DFT results

When FeP₄ in C2/c is calculated with r2SCAN shifted to the HSE06 gap, the n (E ∥ b, λ = 589 nm) is 3.91, the refractive index at 589 nm in a direction 7° from the a axis is 3.93 and the refractive index at 589 nm nearly normal to the ab plane is 4.50.
When TaPt₆Sn in P4/mmm is calculated with r²SCAN, the DOS(EF) (with SOC) is 0.52 per eV per atom.
We ran r2SCAN+rVV10 on C6H8CuIN2 in P21/c and found that its DOS effective mass md* of the conduction band is 2.9 m0, its NC (300 K) is 1.2e+20 per cm³, its energy difference between the first and second conduction bands is 0.00 eV, its effective mass (holes) is 1.3 m0, its m*_DOS,h is 3.4 m0 and its hole effective density of states (Nv) at 300 K is 1.6e+20 per cm³.
When Ba₂Sr₂Sb₂O in I4/mmm is calculated with r2SCAN+rVV10, the shortest Sr–O bond length is 2.53 Å, the shortest Ba–O bond length is 3.00 Å and the shortest Sr–Sb bond length is 3.47 Å.
We ran r2SCAN+rVV10 on Sr₂Ag₄Sb₃As in P4̄m2 and found that its mean Sr Bader volume is 20.5 Å3, its mean Ag Bader volume is 22.2 Å3, its mean Sb Bader volume is 30.6 Å3 and its mean As Bader volume is 25.7 Å3.
We ran r²SCAN on La₂RhAu₃Ge₄ in P4̄m2 and found that its ΔHf is -0.68 eV atom⁻¹.
We ran r2SCAN+rVV10 on ordered Ba₀.₇₅Sr₀.₂₅S in P4/mmm and found that its mh (∥ ab) is 0.86 m0 and its c-axis hole mass mh,c is 1.1 m0.
We ran r²SCAN on Mg5CuAu6 in Immm and found that its ΔHf is -0.52 eV atom⁻¹.
When Ba₂MgAg in Amm2 is calculated with r²SCAN, the plasma frequency is 2.78 eV, the √⟨v_F²⟩ is 3.94 ×10⁵ m/s, the ρλ is 27.2 ×10⁻¹⁶ Ω m², the minimum plasma frequency is 2.32 eV, the maximum plasma energy ħω_p is 3.02 eV and the ρ0λ along the best axis is 22.6 ×10⁻¹⁶ Ω m².
We ran r²SCAN on AgAu3InGa in P21/m and found that its optical absorption per unit volume of a small spherical particle in water between 400 and 700 nm is 14 μm²/μm³ and its optical absorption per unit volume of a small spherical particle in water between 700 and 1350 nm is 2.5 μm²/μm³.
We ran r2SCAN+U+rVV10 on Tl4MnI7 in P21/m and found that its m(Mn) is 4.52 μ_B.
We ran r²SCAN on Hf₂ZrNi₄As₄ in Pm and found that its Hf 5d partial density of states at the Fermi level per eV per Hf atom is 0.21, its Zr 4d partial density of states at the Fermi level per eV per Zr atom is 0.26, its Ni 3d partial density of states at the Fermi level per eV per Ni atom is 0.17, its As 4s partial density of states at the Fermi level per eV per As atom is 0.006 and its As 4p partial density of states at the Fermi level per eV per As atom is 0.069.
When CaYCr₂O₈ in F222 is calculated with r2SCAN+U, the atomic volume is 13.3 Å3/atom.
When Hf₂FeNiBi₂ in I4̄2d is calculated with r²SCAN, the net spin moment is 0.00 μ_B/atom.
We ran HSE06 on LiMn₂GeO₆ in P1 and found that its largest sphere-integrated Mn moment magnitude is 3.33 μ_B.
Experimentally, LiGe (I41/a) has a volume of 17.23 Å³/atom (293 K, diffraction). We ran r²SCAN on LiGe in I41/amd and found that its atomic volume is 15.7 Å3/atom.
When Pd₅Zn₂Al in Pbam is calculated with r²SCAN, the reflectivity for light of wavelength 450 nm is 58 %, the reflectivity for light of wavelength 550 nm is 62 %, the reflectivity for light of wavelength 633 nm is 66 % and the reflectivity for light of wavelength 650 nm is 67 %.
When La₂NSeF in C2/m is calculated with r²SCAN, the DOS effective mass md* of the conduction band is 1.6 m0, the NC (300 K) is 5e+19 per cm³, the energy difference between the first and second conduction bands is 0.68 eV, the effective mass (holes) is 2.4 m0, the m*_DOS,h is 5.3 m0 and the hole effective density of states (Nv) at 300 K is 3.1e+20 per cm³.
When Sr₂SnSi₂ in Cmmm is calculated with r²SCAN, the absorptive part of the interband relative permittivity at 3 eV is 11 and the absorptive part of the interband relative permittivity at 5 eV is 5.8.
When Y₂Ir₂In in C2/c is calculated with r²SCAN, the ΔHf is -0.85 eV atom⁻¹.
We ran r2SCAN+rVV10 on Y₅Sb₄Te in I4/m and found that its C11 is 147 GPa, its C12 is 33.8 GPa, its C13 is 18.3 GPa, its C33 is 166 GPa, its C44 is 28.5 GPa and its C66 is 44.2 GPa.
When MgCuAuAl in F4̄3m is calculated with r²SCAN, the atomic volume is 15.2 Å3/atom.
When RhAu₂Zn₆ in C2/m is calculated with r²SCAN, the absorptive part of the interband relative permittivity at 0.5 eV is 36, the absorptive part of the interband relative permittivity at 0.75 eV is 38, the absorptive part of the interband relative permittivity at 1 eV is 33, the absorptive part of the interband relative permittivity at 1.25 eV is 31, the absorptive part of the interband relative permittivity at 1.5 eV is 26 and the absorptive part of the interband relative permittivity at 2 eV is 20.
When HfFeSb in F-43m is calculated with r²SCAN, the ΔHf is -0.33 eV atom⁻¹.